At the rev-vdW-DF2 level, a free-standing 2D crystal of brucite MgH2O2 (space group P-3m1) (1 layer) shows a heat of formation of -1.81 eV atom⁻¹.

At the DFT-r2SCAN level, a neutral S vacancy (site 1 of 6) in HfNbSnS6 (space group P3m1) (36-atom cell, from the pure elements) (remark: doubtful: it includes the strain energy of another functional's geometry) shows a defect formation energy of 1.82 eV.

At the PET-OMat-S (machine-learned potential) level, Ni4ZnCdO8 (space group I-4) shows a shear modulus (VRH average) of 46.83 GPa, a Young's modulus (Voigt–Reuss–Hill average) of 125.8 GPa, an ω_max(Γ) of the simulation cell of 664.0 cm^-1, a mixing energy relative to Ni2ZnO4 and Ni2CdO4 in the I41/a structure of 12.88 meV atom⁻¹, a ν_VRH of 0.343 and a longitudinal wave speed c_L in a polycrystal of 5.762 km s⁻¹.

According to DFT (LDA), neutral antisite Fe on the Bi sublattice (FeBi) (site 2 of 2) in rhombohedral ScBi2FeO6 (space group R3) (30-atom cell, from the pure elements) (remark: not the ground state; doubtful: it includes the strain energy of another functional's geometry) has a defect formation energy of 1.27 eV.

At the DFT-PBEsol level, monoclinic TiMoGeSi3 (space group C2) shows a calculated band gap of 0.00 eV.

According to PW91, β-Si3N4 (space group P63/m) (remark: doubtful: it includes the strain energy of another functional's geometry) has a heat of formation of -1.13 eV atom⁻¹. As measured, Si3N4 (P63/m) has a formation enthalpy of -828 kJ/mol (powder, 298.15 K, fluorine combustion calorimetry).

At the DFT-PBE level, an Au-for-Ag substitution (AuAg) in hexagonal AgIn (space group P-6m2) (1 in 18) shows a length of lattice vector a of 3.275 angstrom, a c lattice constant of 4.626 angstrom, an average distance from the dopant site to its 12 nearest neighbors of 3.146 angstrom and a relative variation of the volume per atom of 0.754 %.

At the DFT-PBEsol level, the (010) surface of TaNbO5 (space group P21/m) (9.6 Å film) shows an ionization potential of 6.19 eV.

At the DFT-PBEsol level, a neutral Zn vacancy (VZn) in body-centered tetragonal zinc monoxide (under +3% of biaxial strain in the (001) plane, 32-atom cell) (remark: doubtful: the moment doesn't fit the electron count, so bands are partly filled on this k-mesh) shows a net μ_spin per cell of 1.04 μ_B and a highest spin moment of any atom of 0.167 μ_B.

At the PET-OMat-S+D3(BJ) (machine-learned potential) level, a free-standing 2D crystal of triclinic MnReS4 (space group P-1) (1 layer) shows a cleavage energy of 0.46 J/m^2.

At the DFT-PBEsol level, a (11-20) film of BAlN2 (about 9 Å thick (on the ordered crystal's own axes), with Sb for the outermost Al) shows a conduction band minimum below the vacuum level of 1.91 eV.

According to DFT-r2SCAN, ScTaGe4 (space group F222) (remark: doubtful: it includes the strain energy of another functional's geometry) has a heat of formation of -0.32 eV atom⁻¹.

According to PBE+D3(BJ), orthorhombic Na2LiN3O6 (space group Imm2) (remark: doubtful) has a hole conductivity effective mass (directional harmonic mean) of 4.193 m0.

At the DFT-PBEsol level, the orthorhombic ordered Sc0.25In0.25Al0.5N(110) surface (space group Imma) (10.8 Å film) shows a conduction band minimum below the vacuum level of 2.89 eV.

According to PBE+D3(BJ), a neutral Se vacancy (VSe) in hexagonal TaMoS2Se2 (space group P-6m2) (24-atom cell, from the pure elements) has a defect formation energy of 3.15 eV.

According to HSE06@PBE, orthorhombic ordered Ge0.5Si0.5O2 (space group P21212) has a calculated band gap of 4.78 eV.

According to r2SCAN+rVV10, a Ga-for-Si substitution (GaSi) (next to 2 Ge and 2 Si) in orthorhombic GeSi5 (space group Imm2) (1 in 25) has a calculated largest gap near E_F of 0.703 eV and a calculated highest occupied to lowest unoccupied eigenvalue gap of 0.000 eV.

According to DFT-PBEsol, the rhombohedral LiSbTe2(11-20) surface (space group R-3m) (4.3 Å film) has a calculated minimum vertical band gap of 1.381 eV.

At the SevenNet-0 (machine-learned potential) level, triclinic Sr4HfNb3O12 (space group P-1) shows a heat of formation of -2.93 eV atom⁻¹.

According to DFT-PBE, a Se-for-P substitution (SeP) in orthorhombic ordered TaAs0.5P0.5 (space group Imm2) (1 in 9) has a length of lattice vector a of 3.385 angstrom, a unit cell dimension b of 3.426 angstrom, a c lattice constant of 11.60 angstrom, an average distance from the dopant site to its 6 nearest neighbors of 2.616 angstrom and a relative variation of the volume per atom of 0.573 %.

According to DFT-HSE06, neutral antisite Mn on the Ni sublattice (MnNi) (site 1 of 2) in monoclinic MnNi3F8 (space group P2/m) (24-atom cell) has a calculated largest gap near E_F of 4.241 eV, a calculated highest occupied to lowest unoccupied eigenvalue gap of 4.241 eV, a net μ_spin per cell of 3 μ_B and a highest spin moment of any atom of 4.614 μ_B.

At the DFT-PBEsol level, rhombohedral ordered Cd0.75Hg0.25S0.25Te0.75 (space group R3m) shows an atomic volume of 31.7 Å^3/atom.

According to DFT-PBE, the monoclinic ordered HgS0.5Se0.5(010) surface (space group Cm) (6.4 Å film) (remark: doubtful: it includes the strain energy of another functional's geometry) has a specific surface energy of 0.18 J/m^2.

At the DFT-PBEsol level, the monoclinic ordered BiSbSe0.5Te2.5(010) surface (space group Cm) (4.3 Å film) shows a specific surface energy of 0.29 J/m^2.